{"formula": "Si2C3", "sg": "I-4m2, no. 119", "case": "P = 10 GPa", "xc": "r2SCAN", "lowest optical phonon at the zone centre (negative if imaginary) [cm⁻¹]": 239.9, "mean lattice thermal conductivity at 300 K [W/(m K)]": 121.0, "lattice thermal conductivity across the c axis at 300 K [W/(m K)]": 131.4, "mean lattice thermal conductivity at 300 K with a single isotope of each element [W/(m K)]": 131.0}
{"formula": "Ti2Pd3Ag", "sg": "P4mm, no. 99", "xc": "MACE-MPA-0 (machine-learned potential)", "elastic constant C44 [GPa]": 67.17, "Poisson's ratio (Hill average)": 0.355}
{"formula": "Hf2ZrS4Te2", "sg": "P3m1, no. 156", "case": "P = 4 GPa", "xc": "r²SCAN+D3(BJ)", "density of states within about 0.2 eV of the Fermi level [states/eV per atom]": 0.221}
{"formula": "LiYAuGa", "sg": "F-43m, no. 216", "xc": "r2SCAN", "density [g/cm³]": 7.680, "mean distance to the nearest neighbour [Å]": 2.942, "lattice constant a [Å]": 6.794, "mean distance from the Li site to its 8 nearest neighbours [Å]": 2.942}
{"formula": "AgPN2", "sg": "I-42d, no. 122", "case": "P = 8 GPa", "xc": "r2SCAN", "lowest optical phonon at the zone centre (negative if imaginary) [cm⁻¹]": 103.6, "mean electronic relative permittivity": 5.495, "long-wavelength refractive index (mean over directions)": 2.344, "birefringence (extraordinary less ordinary index)": -0.060}
{"formula": "Ba2InO4", "sg": "I4/mmm, no. 139", "xc": "r2SCAN", "remark": "doubtful", "phonon-limited resistivity at 300 K [μΩ cm]": 83.4}
{"formula": "WGe5C6", "sg": "C222, no. 21", "case": "P = 3 GPa", "xc": "PBEsol", "remark": "without LO-TO splitting", "highest zone-center phonon [cm⁻¹]": 773}
{"formula": "WMoPt4", "sg": "P4/mmm", "case": "+2.4% uniaxial strain along [001]", "xc": "OFR2", "volume [Å³ per atom]": 15.2}
{"formula": "CoPt8", "sg": "I4/mmm, no. 139", "case": "(001)-plane biaxial strain: +0.75%", "xc": "PBEsol", "remark": "without LO-TO splitting", "highest zone-center phonon [cm⁻¹]": 182}
{"formula": "AuAs", "sg": "Cmcm", "xc": "PET-OMAD-S (machine-learned potential)", "shear modulus (Hill average) [GPa]": 12.41, "Young's modulus (Hill average) [GPa]": 35.28, "Poisson's ratio (Hill average)": 0.422, "longitudinal speed of sound in a polycrystal [km/s]": 2.929, "transverse speed of sound in a polycrystal [km/s]": 1.076, "elastic Debye temperature [K]": 131.7}
{"formula": "Ti2AlN MAX phase", "xc": "PBEsol", "phonon-limited resistivity at 300 K [μΩ cm]": 18.0, "expt.": "resistivity = 39 μΩ cm (295 K)"}
{"formula": "Ag2Al2TeSe3", "sg": "Pm", "xc": "r²SCAN+rVV10", "remark": "doubtful: it includes the strain energy of another functional's geometry", "energy of mixing from AgAlTe2 and AgAlSe2 in the Pmn21 structure [meV/atom]": 12.95}
{"formula": "CdS", "sg": "P4_2/mnm, no. 136", "xc": "r²SCAN+D4", "remark": "without LO-TO splitting", "highest zone-center phonon [cm⁻¹]": 318, "expt.": "CdS (F-43m): highest zone-centre phonon = 246 cm⁻¹ (film, 4.1 nm, 100 K, in situ resonant Raman)"}
{"formula": "WRuRhPt", "sg": "Pmmm, no. 47", "xc": "HSE06", "volume [Å³ per atom]": 14.2}
{"formula": "AgCuHgGeSe4", "sg": "I-4, no. 82", "case": "(100)-plane biaxial strain: -1%", "xc": "PET-MAD-S 1.6+D3(BJ) (machine-learned potential)", "remark": "without LO-TO splitting", "highest zone-center phonon [cm⁻¹]": 257}
{"formula": "Y6CoO12", "sg": "R-3, no. 148", "xc": "r2SCAN", "remark": "without LO-TO splitting", "highest zone-center phonon [cm⁻¹]": 600}
{"formula": "A15 V3Pt", "sg": "Pm-3n", "case": "+0.8% biaxial strain in the (001) plane", "xc": "CHGNet 0.3.0 (machine-learned potential)", "remark": "without LO-TO splitting", "highest zone-center phonon [cm⁻¹]": 174}
{"formula": "Mg6TiO8", "sg": "Fm-3m, no. 225", "xc": "PBEsol", "calculated smallest direct gap [eV]": 3.681}
{"formula": "CaZn2Al2", "sg": "P4/mmm, no. 123", "xc": "MACE-MPA-0 (machine-learned potential)", "remark": "without LO-TO splitting", "highest zone-center phonon [cm⁻¹]": 251}
{"formula": "A15 V3Ir", "xc": "RPA@r²SCAN", "formation energy [eV per atom]": -0.52}
{"formula": "AlSe", "sg": "Fm-3m, no. 225", "xc": "r2SCAN", "formation energy [eV per atom]": -0.43}
{"formula": "Ga5P2As2Sb", "sg": "R3m, no. 160", "case": "(10-10)-plane biaxial strain: +1%, cell clamped out of plane", "xc": "PET-OMAD-S (machine-learned potential)", "lowest optical phonon at the zone centre (negative if imaginary) [cm⁻¹]": 38.16}
{"formula": "HfRe", "sg": "Pm-3m, no. 221", "xc": "RPA@r²SCAN", "formation energy [eV per atom]": -0.30}
{"formula": "CsY2TlSe4", "sg": "P-6m2, no. 187", "case": "-0.5% strain applied along the [0001] axis", "xc": "HSE06", "calculated band gap [eV]": 2.31}